Task: estimate the PBEsol result for Hf₂Co₃Al in Cmmm (remark: without LO-TO splitting).
Answer: top optical phonon 310 cm⁻¹

Q: What does PBEsol give for SnGeN₂ in I-42d (using the ZnGeN₂ cell parameters) (remark: without LO-TO splitting)?
A: The top optical phonon is 949 cm⁻¹.

Q: What does HSEsol give for Ca2VN3 in C2/c (remark: without LO-TO splitting)?
A: The top optical phonon is 820 cm⁻¹.

Task: estimate the PBEsol result for La₃YBi₄ in Cmmm (remark: without LO-TO splitting).
Answer: top optical phonon 146 cm⁻¹

Q: What does PBEsol give for CsErS₂ in R-3m (remark: without LO-TO splitting)?
A: The top optical phonon is 259 cm⁻¹.

Task: estimate the PBEsol result for A15 V₃Au in Pm-3n (using the V₃Ga cell parameters) (remark: without LO-TO splitting).
Answer: top optical phonon 269 cm⁻¹

Q: What does PBEsol give for Ga₆NP₄As in P3m1 (remark: without LO-TO splitting)?
A: The top optical phonon is 567 cm⁻¹.

Q: What does r2SCAN give for herzenbergite (SnS) (under 2 GPa) (remark: without LO-TO splitting)?
A: The top optical phonon is 295 cm⁻¹.

Task: estimate the PET-OMat-S (machine-learned potential) result for Cu₄SnPbS₆ in Cm (remark: without LO-TO splitting).
Answer: top optical phonon 307 cm⁻¹

As measured, unstrained MoS2 (P63/mmc) has a highest zone-centre phonon of 470 cm⁻¹ (300 K, infrared reflectivity).
Task: estimate the GFN1-xTB (tight binding) result for 3R-MoS₂ in R3m (uniaxially strained by +2% along [1-100], zero transverse strain) (remark: doubtful: it relaxed to a cell whose proportions differ from the given one's by over 8%; without LO-TO splitting).
Answer: top optical phonon 397 cm⁻¹

Q: What does PBEsol give for In2TaNbO8 in P2 (+1.5% biaxial strain in the (010) plane) (remark: without LO-TO splitting)?
A: The top optical phonon is 783 cm⁻¹.

Task: estimate the r2SCAN result for Mg₂CuGaSe₄ in I-42m (remark: without LO-TO splitting).
Answer: top optical phonon 306 cm⁻¹

Task: estimate the HSE06 result for MgZn3Se3Te in Pmm2 (remark: without LO-TO splitting).
Answer: top optical phonon 316 cm⁻¹

Q: What does PBEsol give for LiSr₂AgP₂ in P-6m2 (remark: without LO-TO splitting)?
A: The top optical phonon is 407 cm⁻¹.

Task: estimate the r2SCAN result for Sr₂Mg₂PdPtSi₄ in C222 (under biaxial strain of +2.25% in the (100) plane) (remark: without LO-TO splitting).
Answer: top optical phonon 359 cm⁻¹

Task: estimate the LDA result for GeSnS3Te in P3m1 (-1.5% biaxial strain in the (0001) plane) (remark: without LO-TO splitting).
Answer: top optical phonon 354 cm⁻¹

Task: estimate the PET-MAD-S 1.6+D3(BJ) (machine-learned potential) result for KMg₄Sb₃ in P4/mmm (remark: without LO-TO splitting).
Answer: top optical phonon 276 cm⁻¹

Q: What does r2SCAN give for FeCo2PdN in P4/mmm (+2.25% shear strain between [110] and [001]) (remark: without LO-TO splitting)?
A: The top optical phonon is 661 cm⁻¹.

Task: estimate the PBEsol result for CuAg2C3N3S3 in Cm (remark: without LO-TO splitting).
Answer: top optical phonon 2165 cm⁻¹

Q: What does PBEsol give for Ca2PdNiZn in Imm2 (+1.5% biaxial strain in the (001) plane) (remark: without LO-TO splitting)?
A: The top optical phonon is 214 cm⁻¹.

Task: estimate the r2SCAN result for CaGeO3 perovskite in Pnma (-2.25% biaxial strain in the (100) plane) (remark: without LO-TO splitting).
Answer: top optical phonon 828 cm⁻¹

Task: estimate the PBEsol result for Nb₂Ni₃RhAl₆ in I4mm (under 20 GPa) (remark: without LO-TO splitting).
Answer: top optical phonon 425 cm⁻¹

Q: What does HSE06 give for Zr3Mn2Pd in P4/mmm (remark: without LO-TO splitting)?
A: The top optical phonon is 276 cm⁻¹.

Task: estimate the PBEsol result for C49 TiSi2 in Cmcm (+4.5% uniaxial strain along [001]) (remark: without LO-TO splitting).
Answer: top optical phonon 429 cm⁻¹